- Al$_{2}$ScN$_{3}$ (P3m1), +2% uniaxial strain along [0001]: PBEsol ⟨ε$_{⊥}$⟩ -0.397 %
- zinc blende MgTe: LDA V/N 32.5 Å³/atom; vs expt.: MgTe (P63mc): volume 32.42 Å³/atom (diffraction)